Simulation summary

Calculations on ordered VSSe0.5Te0.5 (space group P3m1) with GGA-PBE (remark: doubtful: it includes the strain energy of another functional's geometry) yield an E_f of -0.72 eV atom⁻¹.
Calculations on InGaO3 (space group R3c) ((0001) plane strained biaxially by +0.8%) with PET-MAD-S 1.6 (machine-learned potential) yield a strain energy of 1.813 meV per atom and an average in-plane stress (σxx + σyy)/2 (tensile > 0) of 3.290 GPa.
Calculations on RbCdF3 (space group Pm-3m) (lattice parameters set to CsCdF3 values) with SevenNet-0 (machine-learned potential) yield a frequency of the lowest Γ-point optical mode (negative values denote imaginary frequencies) of 46.39 1/cm.
Calculations on ordered Sn0.375Si0.125Ge0.5 (space group R3) ((0001) plane strained biaxially by -1%) with r²SCAN yield a strain perpendicular to the (0001) plane of 0.663 %.
With GGA-PBE, we obtain for Cr3InN4 (space group Pm-3m) (remark: not the ground state) a Hill-averaged shear modulus GH of 121.5 GPa, an isotropic Young's modulus in the Voigt–Reuss–Hill (VRH) scheme of 304.8 GPa, a C11 of 363.7 GPa, a C12 of 127.7 GPa, a C44 of 124.0 GPa and a largest atomic spin magnetic moment of 2.522 μ_B.
Calculations on Hf2Sn2PI (space group P4mm) with GGA-PBEsol yield an E_f of -0.41 eV atom⁻¹.
Calculations on Sr3Ru2O5Br2 (space group I4/mmm) ((001) plane strained biaxially by +3%) with PET-OMAD-S (machine-learned potential) yield a strain energy of 7.592 meV per atom and an average in-plane stress (σxx + σyy)/2 (tensile > 0) of 2.746 GPa.
Calculations on LaGa2 (space group P6/mmm) with GGA-PBE yield a N(E) within ~0.2 eV of EF of 0.538 states/eV per atom, a Fermi velocity averaged over the Fermi surface of 4.697 10⁵ m/s, an isotropically averaged Drude plasma energy of 3.834 eV, an in-plane Drude plasma frequency of 4.059 eV, an intraband plasma frequency ωp (E ∥ c) of 3.341 eV and a ρ0λ averaged over transport directions of 17.49 10⁻¹⁶ Ω m².
Calculations on Fe4O3F5 (space group Amm2) (-2.25% uniaxial strain along [010]) with GGA-PBE (remark: doubtful) yield a N(E) within ~0.4 eV of EF of 0.361 states/eV per atom and a spin polarization near EF of -4.83 %.
Calculations on wurtzite Si0.5Ge0.5 with MS2 (remark: doubtful: it includes the strain energy of another functional's geometry) yield a ΔE (vs. Cm phase) of 31.32 meV per atom.
Calculations on ordered Cd0.5Zn0.5GeO3 (space group R3) (lattice parameters set to CdZnSn2O6 values) with GGA-PBEsol yield an avg. NN distance rNN of 1.982 Å and an average distance from the Ge site to its 6 nearest neighbors of 1.993 Å.
With r2SCAN+D4, we obtain for a freestanding sheet of Sb2Te3 (uniaxially strained in-plane by +4%, normal to a shortest lattice vector) an electron effective mass of 0.11 m0.
Calculations on In2Si2O7 (space group C2/m) (at 6 GPa) with GGA-PBEsol yield a mean atomic volume of 11.6 Å3/atom. Experimentally, In2Si2O7 (C2/m) at ambient pressure has a volume of 11.89 Å³/atom (300 K, diffraction).
Calculations on wurtzite GaSb (space group P6_3mc) with GGA-PBEsol (remark: doubtful) yield a C44 of 23.33 GPa, an isotropic Poisson ratio (VRH) of 0.253, an empirical-model Hv of 4.383 GPa, a polycrystalline longitudinal sound velocity of 3.971 km/s, a polycrystalline transverse sound velocity of 2.282 km/s and a Debye characteristic temperature from elastic data of 247.0 K. In experiments on GaSb (F-43m), the Poisson's ratio is 0.248 (isotropic average of measured elastic constants), the Knoop hardness is 4.41 GPa, the longitudinal speed of sound is 4.26 km/s (298 K) and the transverse speed of sound is 2.52 km/s. In experiments on GaSb (cubic, F-43m), the Debye temperature is 269 K (300 K).
Calculations on GaAlNAs (space group Pmm2) (uniaxial [100] strain of +1.5%) with GGA-PBE (remark: doubtful) yield a N(E) within ~0.2 eV of EF of 0.135 states/eV per atom.
Calculations on Sn (space group P4/nmm) (uniaxial [001] strain of +2%) with GGA-PBEsol yield a cell length a of 4.080 Å, a c-axis length of 3.166 Å, a ρ of 7.482 g/cc, an avg. NN distance rNN of 3.138 Å, a minimum first-shell distance around Sn of 3.138 Å and a maximum first-shell bond length around tin of 3.166 Å. In the lab, unstrained Sn (white tin, I41/amd) shows a density of 7.3 g/cm³ (293 K).
Calculations on Ti2SiTe6 (space group C2/m) with PBE+D3(BJ) yield a mean atomic volume of 25.6 Å3/atom.
With GGA-PBE, we obtain for ZrTiO4 (space group I-4m2) (+1.6% biaxial strain in the (001) plane) a strain perpendicular to the (001) plane of -1.993 %.
Calculations on BAl3As4 (space group Amm2) with GGA-PBEsol yield a ρ of 3.962 g/cc, an avg. NN distance rNN of 2.276 Å, a cell length a of 3.846 Å, a b of 7.748 Å, a c-axis length of 11.01 Å and an average distance from the B site to its 4 nearest neighbors of 2.205 Å.
With GGA-PBE, we obtain for Er6Mn22Al (space group Fm-3m) an E_f of -0.01 eV atom⁻¹.
Calculations on SnSi2C3 (space group Imm2) with PET-MAD-S 1.6 (machine-learned potential) yield a Hill-averaged shear modulus GH of 145.7 GPa, an isotropic Young's modulus in the Voigt–Reuss–Hill (VRH) scheme of 347.4 GPa, an isotropic Poisson ratio (VRH) of 0.192, an empirical-model Hv of 22.00 GPa, a polycrystalline longitudinal sound velocity of 8.891 km/s and a polycrystalline transverse sound velocity of 5.489 km/s.
With r²SCAN, we obtain for a sheet of CuSnO2 (+2.4% biaxial strain in its plane) a N(E) within ~0.2 eV of EF of 0.287 states/eV per atom, a strain energy of 14.26 meV per atom and a mean in-plane stress (σxx + σyy)/2 (negative in compression) of 2.648 N/m.
Calculations on GeBi2Sb2Te7 (space group P3m1) with PW91 yield a theoretical Eg (direct) of 0.281 eV.
With r²SCAN, we obtain for B6N5P (space group Cm) a minimum first-shell distance around P of 1.790 Å and a maximum first-shell bond length around phosphorus of 1.846 Å.
With SevenNet-0 (machine-learned potential), we obtain for InAlO3 (space group R32) (+1.5% uniaxial strain along [0001]) a strain energy of 1.577 meV per atom and a stress along the uniaxial loading direction (positive for tension) of 3.106 GPa.
With GGA-PBE, we obtain for In2AlP3 (space group P3m1) (+1% biaxial strain in the (11-20) plane) (remark: without LO-TO splitting) a highest-frequency Γ mode without LO–TO splitting of 407 1/cm.
With GGA-PBE, we obtain for CuHg3 (space group Pm-3m) a N(E) within ~0.2 eV of EF of 0.337 states/eV per atom and a Fermi velocity averaged over the Fermi surface of 10.94 10⁵ m/s.
With r²SCAN, we obtain for AlB3P4 (space group Imm2) a theoretical Eg (direct) of 1.160 eV.
Calculations on FeCoB2 (space group P2_1/m) (uniaxial [001] strain of +3%) with GGA-PBEsol yield a N(E) within ~0.2 eV of EF of 0.654 states/eV per atom, a spin polarization near EF of -64.79 %, a largest atomic spin magnetic moment of 1.074 μ_B, a strain energy of 4.713 meV per atom and a stress along the uniaxial loading direction (positive for tension) of 7.100 GPa.
With GGA-PBEsol, we obtain for ordered Sn0.75Ge0.25O2 (space group C2/m) (+3% equibiaxial strain in (001), other strain components zero) an avg. NN distance rNN of 2.010 Å, a minimum first-shell distance around Sn of 2.067 Å and a maximum first-shell bond length around tin of 2.130 Å.
Calculations on Rh6AgNi (space group P-6m2) with vdW-DF-C09 yield a magnetic moment of 0.38 μB/atom.
Calculations on Gd6Ir7Al16 (space group Fm-3m) with PBE+U yield a cell length a of 12.69 Å.